## CdZn3S2Te2 (P-4m2, No. 115), biaxial ε_∥ = +0.8%, (001) plane
DFT-PBE results
strain normal to the (001) plane: -0.884 %

## Cs2AgAlF6 (Fm-3m)
MACE-MPA-0 (machine-learned potential) results
shear modulus (Hill average): 10.22 GPa
Young's modulus (Hill average): 28.30 GPa
elastic constant C11: 45.89 GPa
elastic constant C12: 38.20 GPa
elastic constant C44: 19.20 GPa
Poisson's ratio (Hill average): 0.384

## As3Se2S (P-3m1, No. 164)
PET-MAD-S 1.6 (machine-learned potential) results
shear modulus (Hill average): 21.10 GPa
Young's modulus (Hill average): 57.68 GPa
elastic constant C11: 108.5 GPa
elastic constant C12: 51.66 GPa
elastic constant C13: 64.35 GPa
elastic constant C33: 77.79 GPa

## FePtNi6 (Cmcm, No. 63), biaxial ε_∥ = +0.75%, (010) plane
PET-OMat-S (machine-learned potential) results
volume: 11.7 Å³ per atom

## MgZnO2 (P3m1, No. 156), biaxial ε_∥ = +3%, (0001) plane
revPBE results
mean electron effective mass: 0.24 electron masses

## ilmenite-type lithium tantalate
revPBE results
formation energy: -2.63 eV per atom
experiment: LiTaO3 (rhombohedral, R3c): formation enthalpy -1416 kJ/mol (powder, 298 K, oxide melt solution calorimetry with thermochemical cycle)

## ZnIn5 (R32, No. 155)
MACE-MPA-0 (machine-learned potential) results
remark: without LO-TO splitting
highest zone-center phonon frequency: 110 cm⁻¹

## HfZrTiN3 (P3m1, No. 156), biaxial ε_∥ = +1.5%, (0001) plane
LAK results
density of states within about 0.2 eV of the Fermi level: 0.356 states/eV per atom